Crystal, Space group, System, experiment, Theory, Remark, Result
cubic sodium sulphide, -, -, -, DFT-PBE, without LO-TO splitting, top optical phonon 199 cm-1
Lu2Fe3Co4B3, P6/mmm, -, -, DFT-PBE, -, lattice constant a 4.981 Å; lattice constant c 12.90 Å
Pd3Nb2Se8, Pbam, -, -, DFT-PBEsol, -, energy of formation -0.64 eV/atom
Sb4Se3Te3, Pm, -3% uniaxial strain along [100], -, PET-OMAD-S+D3(BJ) (machine-learned potential), -, "energy relative to the unstrained cell 3.076 meV/atom; uniaxial stress, positive in tension -1.201 GPa"
magnesium germanium nitride (MgGeN2), "P3m1, trigonal", +2.25% shear deformation between [1-100] and [0001], "MgGeN2 (Pna21): band gap 4.28 eV (film, optical transmittance)", DFT-HSE06, -, calculated band gap 1.44 eV
ordered Ge0.3Si0.7, "Imm2, orthorhombic", -, -, PET-OMAD-S (machine-learned potential), -, volume 20.7 Å³/atom
AlBN2, P3m1, "-3.6% biaxial strain in the (0001) plane, other dimensions held", -, GW (G0W0 from PBE), -, calculated smallest direct gap 6.763 eV
AlW2Mo3, Pm, +1% biaxial strain in the (100) plane, -, EAM (force field), -, "energy relative to the unstrained cell 3.887 meV/atom; mean in-plane stress, positive in tension 3.846 GPa"
WSeTe, -, "sheet, -1% uniaxial strain in its plane, at right angles to a shortest lattice vector", -, Stillinger-Weber (force field), -, "energy relative to the unstrained cell 1.087 meV/atom; uniaxial stress, positive in tension -1.036 N/m"
Al3InN2As2, P3m1, P3m1 order with 33% unlike pairs, -, DFT-PBE, -, volume 17.9 Å³/atom
MnNiAs2S6, "C2, monoclinic", lattice fixed to that of MnNiP2S6, -, rev-vdW-DF2, -, density of states within about 0.2 eV of the Fermi level 0.470 states/eV per atom; spin polarisation near the Fermi level -63.24 %; largest spin moment on one atom 1.419 μB
SiSSe, P3m1, +0.75% shear strain between [1-100] and [0001], -, PBE+D3(BJ), without LO-TO splitting, top optical phonon 516 cm-1
Rb2CrSn3O9, "P63/mmc, hexagonal", -, -, PBE+U, -, net moment 0.13 μB/atom
ordered InAs0.5Sb0.5, "P-4m2, tetragonal", -, -, DFT (LDA), -, volume 30.2 Å³/atom
zirconium tetrabromide (ZrBr4), "P2/c, monoclinic", ε_biax = +3% in the (001) plane, -, GLLB-SC, doubtful, hole mass (harmonic mean over directions) 1.753 m_e
ordered TiSnS3.5Se0.5, "P3m1, trigonal", uniaxial strain ε = +1.6% along [1-100], -, PBE+D3(BJ), "doubtful: the cells may differ in a second way, such as a distortion that only some of them made, so their differences needn't come from the stated change", "energy relative to the unstrained cell 1.606 meV/atom; uniaxial stress, positive in tension 1.754 GPa"
PbSiCSn, "P3m1, trigonal", P = 2 GPa, -, rev-vdW-DF2, -, volume 19.7 Å³/atom
SbNi2AlO6, R3, -, -, DFT-PBE, -, energy of formation -1.50 eV/atom
TiMo3S6Se2, -, "2D slab, ε_biax = +3% in plane", -, GFN1-xTB (tight binding), -, "energy relative to the unstrained cell 13.93 meV/atom; mean in-plane stress, positive in tension 2.274 N/m"
ordered Cd0.25Zn0.75Se0.25Te0.75, "P3m1, trigonal", P = 3 GPa, -, Stillinger-Weber (force field), without LO-TO splitting, top optical phonon 314 cm-1
BaHg2As2, I4/mmm, +1.2% uniaxial strain along [110], -, DFT-PBEsol, -, lattice constant a 4.566 Å; lattice constant c 12.26 Å; density 8.944 g/cm³; mean distance to the nearest neighbour 2.897 Å; shortest distance from Hg to its first shell of neighbours 2.876 Å; longest distance from Hg to its first shell of neighbours 3.250 Å
AlH3, Pnnm, +2% uniaxial strain along [100], -, RPBE, -, "energy relative to the unstrained cell 0.533 meV/atom; uniaxial stress, positive in tension 1.512 GPa"
ordered Sn0.5Ge0.5, "C2/m, monoclinic", -, -, DFT-PBE, -, bulk modulus 55 GPa
NbZr2TiO8, "I-4, tetragonal", -, -, DFT-PBE, doubtful, density of states within about 0.4 eV of the Fermi level 0.374 states/eV per atom
GeSi2N4, "P21/m, monoclinic", ε_biax = -3% in the (001) plane, -, HSE06@PBE, -, calculated smallest direct gap 5.444 eV
HfTiN, "Cmmm, orthorhombic", "-1.5% [100] uniaxial strain, lateral dimensions fixed", -, DFT-r2SCAN, -, calculated band gap 0.00 eV
manganese disulfide (MnS2), "Pa-3, cubic", lattice fixed to that of MnSe2, "unstrained MnS2 (pyrite, Pa-3): ordered moment 5 μB (for Mn)", DFT (LDA), -, density of states within about 0.4 eV of the Fermi level 0.955 states/eV per atom; spin polarisation near the Fermi level -62.14 %; largest spin moment on one atom 1.380 μB
TaW2MoS8, "P3m1, trigonal", -, -, PET-OMat-S (machine-learned potential), doubtful: it includes the strain energy of another functional's geometry, energy of formation -0.86 eV/atom
TiIrSi2, "P4/mmm, tetragonal", -, -, DFT-PBE, -, density of states within about 0.2 eV of the Fermi level 0.524 states/eV per atom; mean Fermi velocity 4.363 10⁵ m/s
cobalt antimony sulfide (CoSbS), "P213, cubic", ε_biax = -2.4% in the (001) plane, unstrained CoSbS (Pmn21): volume 17.15 Å³/atom (diffraction), MACE-MPA-0+D3(BJ) (machine-learned potential), -, volume 15.6 Å³/atom
GeSc2Se2Te2, C2, -, -, DFT-PBEsol, -, density 5.348 g/cm³; mean distance to the nearest neighbour 2.666 Å; lattice constant a 7.904 Å; lattice constant b 11.21 Å; lattice constant c 8.074 Å; β of the conventional cell 91.38 °
ordered Sc0.75In0.25N, "Pm-3m, cubic", ε_biax = -0.8% in the (001) plane, -, DFT-PBE, without LO-TO splitting, top optical phonon 534 cm-1